First-principles data

hexagonal rhenium diboride
functional: vdW-DF3-opt2
single-crystal elastic constant C33: 1025 GPa
single-crystal elastic constant C44: 263 GPa
single-crystal elastic constant C66: 242 GPa
measured: C33 = 1023 GPa (hexagonal ReB2 type, 295 K, resonant ultrasound spectroscopy), C44 = 269 GPa (hexagonal ReB2 type, 295 K, resonant ultrasound spectroscopy), C66 = 241 GPa (hexagonal ReB2 type, 295 K, resonant ultrasound spectroscopy)

MgAl2O4 spinel in Fd-3m
functional: HSEsol
E_form: -3.20 eV atom⁻¹
measured: formation enthalpy = -2299 kJ/mol (298 K, NIST-JANAF thermochemical tables)

antifluorite magnesium germanide
functional: r²SCANh
single-crystal elastic constant C33: 127 GPa
single-crystal elastic constant C44: 49.9 GPa
single-crystal elastic constant C66: 49.9 GPa
measured: C44 = 47 GPa (single crystal, 298 K, adiabatic)

rock-salt SrO in Fm-3m, on the r2SCAN structure
functional: HISS
calculated Eg (direct): 5.65 eV
measured: smallest direct gap = 5.79 eV (NaCl type, single crystal, 2 K, direct gap at X point)

monoclinic Cu2GeS3 in Cc
functional: SCAN
E_form: -0.40 eV atom⁻¹
measured: formation enthalpy = -226 kJ/mol, or -0.39 eV/atom (298 K, EMF)

Fe2VSn in Fm-3m
functional: r²SCAN+D4
volume: 13.6 Å³ per atom
measured: volume = 13.23 Å³/atom (diffraction)

xenotime thulium orthophosphate
functional: B3LYP
volume: 11.8 Å³ per atom
measured: volume = 11.62 Å³/atom (diffraction)

Na2Ta4O11 in R-3c
functional: DFT (r2SCAN)
c: 36.703 angstrom
measured: a = 6.209, c = 36.619 Å (diffraction)